| formula | symmetry | method | remark | volume [Å³/atom] | measured |
|---|---|---|---|---|---|
| TiSn₂Se₆ | No. 148 | PBE+D3(BJ) | - | 24.0 | - |
| boron nitride (BN) | No. 216 | revTPSS | - | 5.9 | volume = 5.91 Å³/atom (diffraction) |
| Na₃BSeS₂ | No. 15 | r²SCAN | - | 21.6 | - |
| Sc₂Al | No. 194 | PET-MAD-S 1.6 (machine-learned potential) | - | 21.3 | - |
| ScTiFe₂O₆ | No. 146 | PBE | not the ground state | 10.9 | - |
| pyrite-type platinum diphosphide | - | PBEsol | - | 15.4 | volume = 15.40 Å³/atom (diffraction) |
| Ta3Nb3P4N2 | P1 | LDA | - | 13.7 | - |
| zinc-blende SiGe | F-43m | GFN1-xTB (tight binding) | - | 23.1 | - |
| Ba₃P₄ | No. 43 | CHGNet 0.3.0 (machine-learned potential) | - | 31.2 | volume = 29.74 Å³/atom (diffraction) |
| cubic cadmium(II) sulfide | No. 216 | PBEsol | - | 24.7 | volume = 24.81 Å³/atom (diffraction) |
| Pb₄HfZr₃S₁₂ | No. 6 | LDA | - | 22.2 | - |
| AlIn₅N₆ | No. 157 | PBE | - | 15.0 | - |